First-principles data

Formula & Space group & System & lab value & Functional & Remark & Top optical phonon [cm⁻¹] \\
\hline
Sc2Ru3Al & Cmmm & - & - & HSE12s & without LO-TO splitting & 316 \\
TiZrTe6 & Pm, monoclinic & - & - & r²SCAN+rVV10 & without LO-TO splitting & 256 \\
Al2Mg2S3Te2 & P-3m1, trigonal & -0.8% isotropic strain within the (0001) plane & - & rVV10 & without LO-TO splitting & 541 \\
Hg3Cd3S4Se2 & P3m1, trigonal & - & - & Stillinger-Weber (force field) & without LO-TO splitting & 369 \\
TiHfZr2 & P4/mmm & - & - & HISS+SOC & without LO-TO splitting & 183 \\
AlGaNbTi & Pmmm, orthorhombic & -2% isotropic strain within the (100) plane & - & HSE06 & without LO-TO splitting & 345 \\
Sn2InPtBa & Imm2, orthorhombic & (001) biaxial strain, ε∥ = +1.6%, ε⊥ = 0 & - & PET-OMAD-S (machine-learned potential) & without LO-TO splitting & 165 \\
PbIn2Br2I2 & C2/m, monoclinic & - & - & r2SCAN & without LO-TO splitting & 116 \\
SnCuAgTi & F-43m, cubic & - & - & PET-OMat-S (machine-learned potential) & without LO-TO splitting & 162 \\
RbLiZnF6 & P312 & -1.5% uniaxial strain along [0001] & - & LDA & without LO-TO splitting & 504 \\
Rh4TiAg3 & P4/mmm, tetragonal & - & - & PET-OMAD-S (machine-learned potential) & without LO-TO splitting & 236 \\
Ag4Si & Im-3m, cubic & - & - & PBEsol & without LO-TO splitting & 326 \\
HfAgCsF6 & P312, trigonal & +2.25% shear, axes [1-100] and [11-20] & - & PBEsol & without LO-TO splitting & 566 \\
beta1-Cu3Al & Fm-3m & -1% biaxial strain in the (111) plane & - & EAM (force field) & without LO-TO splitting & 280 \\
AgMgSr4 & P4/mmm, tetragonal & - & - & PBEsol & without LO-TO splitting & 164 \\
M-TaYO4 & - & at 3 GPa & TaYO4 (C2/c) at ambient pressure: highest zone-centre phonon = 825 cm⁻¹ (powder, Raman at room temperature) & PBEsol & without LO-TO splitting & 813 \\